First-principles data

| Compound | Symmetry | Case | Functional | Remark | Result | experimental value |
|---|---|---|---|---|---|---|
| tetragonal YCoGa5 | P4/mmm | - | DFT (r2SCAN) | - | cell volume per atom 16.9 Å3/atom | - |
| monoclinic Rh6PdCu | C2/m | - | MACE-MPA-0 (machine-learned potential) | - | E_form 0.06 eV per atom | - |
| MgHg2Zn2Te5 | Imm2 | - | AM05 | - | cell volume per atom 32.5 Å3/atom | - |
| monoclinic K2AgMnBr6 | C2/m | alternating spin-up and spin-down (010) planes | hybrid DFT (HSE06) | - | calculated E_gap 0.63 eV | - |
| monoclinic Mn3Fe3Co2Ni4 | P2/m | - | DFT-PBEsol | - | cell volume per atom 11.3 Å3/atom | - |
| hexagonal WRh3 | P6_3/mmc | - | PET-OMat-S (machine-learned potential) | - | cell volume per atom 14.3 Å3/atom | volume 14.00 Å³/atom (diffraction) |
| monoclinic CrWFe10 | Cm | - | PET-OMat-S (machine-learned potential) | - | E_form 0.12 eV per atom | - |
| tetragonal MgCdY6Sn4 | P4/mmm | - | MACE-MPA-0 (machine-learned potential) | without LO-TO splitting | highest phonon wavenumber at q = 0 (without LO–TO splitting) 210 cm⁻¹ | - |
| tetragonal Rb2MgGeS4 | I-42m | - | DFT-PBEsol | - | B0 27 GPa | - |
| orthorhombic In2AlBN4 | Amm2 | - | hybrid DFT (HSE06) | - | E_onset (α = 10 μm⁻¹) 3.113 eV; optical reflectivity at a wavelength of 589 nm 21.12 %; refractive index at a wavelength of 589 nm 2.689; imaginary refractive index (589 nm) 0.165; refractive index at a wavelength of 193 nm 2.500; imaginary refractive index (193 nm) 1.067 | - |
| platinum (Pt) | - | - | DFT (LDA) | - | density of states within about 0.2 eV of the Fermi energy 1.743 states/eV per atom; Fermi-surface average of vF 4.410 10⁵ m/s | - |
| tetragonal La2Bi2O4I3Br | I4mm | - | r2SCAN+D3(BJ) | - | E_form -2.26 eV per atom | - |
| tetragonal Lu2Pt2In | P4/mbm | - | r2SCAN+SOC | doubtful | density of states within about 0.2 eV of the Fermi energy 0.441 states/eV per atom | - |
| cubic InCr4NiSe8 | F-43m | uniaxial strain ∥ [001]: +2.25%, transverse dimensions constant | MACE-MPA-0 (machine-learned potential) | - | E(ε) − E(0) 2.835 meV/atom; stress along the uniaxial loading direction (positive for tension) 1.866 GPa | - |
| cubic Ni3AuC | Pm-3m | at the lattice parameters of Ni3AuO | DFT (r2SCAN) | - | magnetic moment per atom 0.19 μ_B/atom | - |
| Pb2SnZr3O9 | P4/mmm | - | DFT (r2SCAN) | - | E_form -2.65 eV per atom | - |